DFT results

delta-aluminum oxyhydroxide [Pmn2<sub>1</sub>] was studied in DFT-HSE06, where its calculated E<sub>g</sub> equals 7.9 eV.

Within DFT-PBE, Ta7GeTe2 [Pmma] is found to have a calculated E<sub>g</sub> of 0.0 eV.

WAs2 [C2/m] was studied in DFT-r2SCAN, where its formation energy from the elements equals -0.1 eV atom⁻¹.

Within DFT-r2SCAN, RuKO<sub>3</sub> [P6<sub>3</sub>/mmc] is found to have a maximal altermagnetic spin-splitting energy of 0.08 eV and an altermagnetic (AM) stabilisation energy ΔE = min(E<sub>non</sub>-AM) − min(E<sub>AM</sub>) of 47.4 meV per magnetic atom.

Within DFT-r2SCAN, Sr<sub>2</sub>Sb<sub>2</sub>O<sub>2</sub>Se<sub>3</sub> [C2/m] is found to have an atomic volume of 24 Å³ per atom. As measured, Sr2Sb2O2Se3 (P21/c) has a volume of 24.05 Å³/atom (295 K, diffraction).

Within r²SCAN+rVV10, Tm<sub>2</sub>GeTe<sub>3</sub>O<sub>12</sub> [P3] (remark: 4f moments left out) is found to have a magnetic moment per atom of 0.0 μB per atom.

Ir<sub>3</sub>LaGe<sub>2</sub> [P6/mmm] was studied in DFT-r2SCAN, where its atomic volume equals 18 Å³ per atom.

Within r²SCAN+rVV10, BeZnGe<sub>2</sub>N<sub>4</sub> [I-4] is found to have a magnetic moment per atom of 0.0 μB per atom.

CdMn2O3 [Imm2] was studied in r²SCAN+U, where its magnetic moment per atom equals 0.0 μB per atom.

Bi<sub>2</sub>Ir [Pbcn] was studied in DFT-r2SCAN, where its Fermi-level density of states equals 0.488 per eV per atom.

Be2MnO4 [Cmmm] was studied in r²SCAN+U, where its calculated E<sub>g</sub> equals 1.1 eV.

ScFe2Co3 [P6/mmm] was studied in DFT-PBE, where its maximum on-site magnetic moment equals 2.47 Bohr magnetons, its saturation magnetic polarisation J<sub>s</sub> equals 1.29 T, its magnitude of the spin polarisation P at the Fermi energy equals 43 % and its energy advantage of parallel spin alignment over the best alternative arrangement equals 86.8 meV per magnetic atom.

RhMnSi [Ima2] was studied in DFT-r2SCAN, where its formation energy from the elements equals -0.7 eV atom⁻¹.

CdCu<sub>2</sub>Se<sub>6</sub> [P1] (nonmagnetic calculation) was studied in DFT-r2SCAN, where its formation energy from the elements equals -0.2 eV atom⁻¹.

Within DFT-r2SCAN, SrRe2P2 [I4/mmm] (no spin) is found to have a rigidity modulus of 24 GPa and a modulus of elasticity of 66 GPa.

ThSrTe<sub>2</sub> [P6<sub>3</sub>/mmc] was studied in HSEsol, where its magnetic moment per atom equals 0.0 μB per atom.

rutile nickel fluoride [P4<sub>2</sub>/mnm] was studied in r²SCAN+U, where its magnetic moment per atom equals 0.0 μB per atom.

Pt7AgB [F-43m] was studied in DFT-r2SCAN, where its crystal density equals 18.52 g/cc, its cohesive energy of the solid equals 5.53 eV atom⁻¹ and its Fermi-level density of states equals 0.98 per eV per atom.

Within DFT-r2SCAN, ThCuKSe<sub>3</sub> [P2<sub>1</sub>/m] is found to have a calculated E<sub>g</sub> of 1.2 eV.

Within DFT-r2SCAN, PbFCl-type barium fluorochloride is found to have an electronic contribution to the dielectric constant from r2SCAN of 2.83.

Within DFT-HSE06, TiCd<sub>3</sub>O<sub>5</sub> [P3m1] is found to have a calculated E<sub>g</sub> of 1.6 eV.

Within DFT-HSE06, Hf<sub>2</sub>SCl<sub>2</sub> [R-3m] is found to have a calculated E<sub>g</sub> of 0.5 eV.

OsCrSr<sub>3</sub>O<sub>7</sub> [I4mm] was studied in DFT-r2SCAN, where its maximum on-site magnetic moment equals 2.15 Bohr magnetons, its saturation magnetic polarisation J<sub>s</sub> equals 0.00 T, its magnitude of the spin polarisation P at the Fermi energy equals 0.0 % and its energy advantage of parallel spin alignment over the best alternative arrangement equals -137.7 meV per magnetic atom.

Within DFT-r2SCAN, double perovskite strontium copper tellurate is found to have a maximum on-site magnetic moment of 0.68 Bohr magnetons, a saturation magnetic polarisation J<sub>s</sub> of 0.00 T and an energy advantage of parallel spin alignment over the best alternative arrangement of -1.6 meV per magnetic atom. In the lab, it shows an ordered moment of 0.69 μB (for Cu, at 1.5 K, by neutron diffraction).